At the vdW-DF-cx level, KNaNiF4 (I4mm) shows a calculated band gap Eg of 0.44 eV.

At the rSCAN level, MgO (Fm-3m) shows a calculated band gap Eg of 5.62 eV. In experiments on it, the band gap is 7.83 eV (rock salt).

According to revTPSS, a free-standing 2D crystal of Ga2SeS has a calculated band gap Eg of 2.44 eV.

At the vdW-DF2 level, C (No. 166) (+1% [1-100] uniaxial strain) shows a calculated band gap Eg of 0.00 eV. As measured, unstrained C (diamond, Fd-3m) has a band gap of 5.47 eV (300 K).

According to DFT-r2SCAN, ZrO2 (Fm-3m) (on the lattice of CeO2) has a calculated band gap Eg of 3.23 eV. Measurements on unstrained ZrO2 (P21/c) find a band gap of 5.5 eV.

At the DFT-PBE level, RuNiAl3 (I4mm) (+1% biaxial strain in the (110) plane) shows a calculated band gap Eg of 0.00 eV.

At the PBE+U level, Sr2TiZrO6 (No. 124) shows a calculated band gap Eg of 2.95 eV.

According to GW (G₀W₀@PBE), La2YScO6 (No. 38) (at a pressure of 15 GPa) has a calculated band gap Eg of 4.98 eV.

According to GW (G₀W₀@LDA), KLiH2S2 (No. 115) (at a pressure of 12 GPa) has a calculated band gap Eg of 3.49 eV.

According to DFT-HSE06, Ga4PAsSb2 (No. 1) (Cm configuration, 46% heteroatomic pairs) has a calculated band gap Eg of 0.00 eV.

According to GW (G₀W₀@PBE), PbSnO3 (No. 38) has a calculated band gap Eg of 2.06 eV. Experiment gives PbSnO3 (Fd-3m) a band gap of 2.8 eV (powder, UV-vis diffuse reflectance).

According to GW (G₀W₀@PBE), wurtzite CuCl (No. 186) has a calculated band gap Eg of 1.67 eV. When CuCl (γ) is measured, the band gap is 3.4 eV (direct).

At the GW (G₀W₀@PBE) level, LiC (No. 71) shows a calculated band gap Eg of 5.42 eV.

At the HSE06@PBE level, a sheet of WMoTe4 shows a calculated band gap Eg of 1.55 eV.

At the MS2 level, AgGaSTe (R3m) (remark: doubtful: so small a gap may close between the k-points) shows a calculated band gap Eg of 0.06 eV.

At the HSE06@PBE level, MgAg6Cl8 (No. 225) shows a calculated band gap Eg of 2.62 eV.